First-principles data

[r2SCAN+rVV10] Ba2LaPdO6 [Fm-3m, No. 225]: atomic volume = 15.5 Å³/atom
[optB88-vdW] wurtzite zinc telluride, (10-10) biaxial strain, ε = -0.75%: atomic volume = 29.8 Å³/atom; vs experiment: unstrained ZnTe (P63mc): volume = 27.59 Å³/atom (diffraction)
[WC] Rb3OBr [Pm-3m, No. 221]: atomic volume = 32.5 Å³/atom
[r2SCAN] Ge2SeTe [Pmm2, No. 25]: atomic volume = 25.7 Å³/atom
[PET-MAD-S 1.6+D3(BJ) (machine-learned potential)] SO2 (sulfur dioxide) [Pmc21, No. 26]: atomic volume = 13.6 Å³/atom; vs experiment: SO2 (Aea2): volume = 18.45 Å³/atom (143 K, diffraction)
[MS0] TiSe2 [P21/c]: atomic volume = 21.1 Å³/atom; vs experiment: TiSe2 (P-3m1): volume = 21.80 Å³/atom (diffraction)
[r2SCAN] Na2CaHfTe4 [P2/m], at 8 GPa: atomic volume = 25.8 Å³/atom
[r2SCAN] V5Mo2 [I4/mmm, No. 139]: atomic volume = 13.9 Å³/atom
[r2SCAN+SOC] V2Mo [Fmmm, No. 69]: atomic volume = 14.0 Å³/atom
[HSE06] SrClBr [P4/nmm, No. 129]: atomic volume = 31.4 Å³/atom
[PBEsol] Sr3As2 (strontium arsenide) [P-3m1, No. 164]: atomic volume = 31.6 Å³/atom
[HSE06] ZrMoZn4 [F-43m, No. 216]: atomic volume = 15.2 Å³/atom